1. Pb₆S₅Se (101̄0) surface in P3̄m1, 3.6 Å film: PBEsol surface energy 0.5 J/m²
2. HfZrTi₂O₈ (100) surface in Imm2, 10.1 Å film: r²SCAN electron affinity 5.3 eV
3. WAsI in Pm: LDA (remark: doubtful: it includes the strain energy of another functional's geometry) energy of formation 0.1 eV per atom
4. La₃SiI₅ in P1̄: HSE06 calculated band gap 0.9 eV
5. MnGa₄ in Im3̄m, neutral gallium on the manganese site (GaMn), 30-atom cell, Mn-rich: SevenNet-l3i5 (machine-learned potential) defect formation energy 2.7 eV
6. Li4AsP3Se8 in Cm: revPBE (remark: doubtful: it includes the strain energy of another functional's geometry) energy of formation -0.4 eV per atom
7. SnSi (001) surface in Pmma, 12.2 Å film, hydrogen-capped: PBE (remark: doubtful) density of states within about 0.2 eV of the Fermi level 0.064 states/eV per atom
8. Ti3Co3Si2Ge in P-6: PBEsol density of states within about 0.4 eV of the Fermi level 0.748 states/eV per atom, largest spin moment on one atom 0.000 μB
9. chalcopyrite LISe: RPBE energy of formation -0.9 eV per atom
10. CrFeCoZn in F-43m: MACE-MPA-0 (machine-learned potential) volume 13 Å³ per atom
11. GeSi₂N₄ (010) surface in P2₁/m, 7.4 Å film: PBE+D3 ionization potential 5.8 eV
12. C49 hafnium disilicide (001) surface in Cmcm, 7.3 Å film: PBEsol density of states within about 0.2 eV of the Fermi level 0.356 states/eV per atom
13. TaWMoP₃ in Amm2: PBEsol (remark: without LO-TO splitting) top optical phonon 433 cm⁻¹
14. Ni3Fe4Pd2Co3 in P321: WC density of states within about 0.4 eV of the Fermi level 1.035 states/eV per atom, spin polarisation near the Fermi level -63.30 %, largest spin moment on one atom 2.772 μB
15. Sn₃PbSeS₃ in P4/mmm: r²SCAN bulk modulus 58 GPa
16. HfTiSi2 in P21/m, (010) surface, 5.6 Å film: PBEsol (remark: doubtful: it includes the strain energy of another functional's geometry) surface energy 2.1 J/m²
17. WMoS₄ in P6̄m2, neutral vacancy on the molybdenum sublattice (VMo), 24-atom cell: PW91 (remark: doubtful: the moment doesn't fit the electron count, so bands are partly filled on this k-mesh) calculated gap between filled and empty levels 0.000 eV
18. HfZrPt2Se8, sheet: PET-OMat-S (machine-learned potential) energy of mixing from ZrPtSe4 and HfPtSe4 as such sheets -0.222 meV/atom
19. zinc-blende indium bismuthide (110) surface, 14.5 Å film: RPBE work function 4.0 eV
20. gadolinium aluminate in R3̄c: r2SCAN+rVV10 calculated band gap 4.3 eV [experimental value: GdAlO3 (Pnma): optical gap 7.08 eV (host exciton energy)]
21. MoNi3 in Pmmn, (100) surface, 8.5 Å film: MACE-MPA-0 (machine-learned potential) surface energy 2.4 J/m²
22. LaSi in Cmcm: PBE lattice constant a 4.588 Å, lattice constant b 13.44 Å, lattice constant c 6.650 Å [experimental value: a = 4.562, b = 13.48, c = 6.626 Å (on the paper's own axes)]
23. SnHfO₄ (100) surface in Cmmm, 6.8 Å film: LAK electron affinity 5.6 eV
24. hexagonal diamond tin (0001) surface in P6₃/mmc, 11.4 Å film, hydrogen-capped: r²SCAN electron affinity 4.4 eV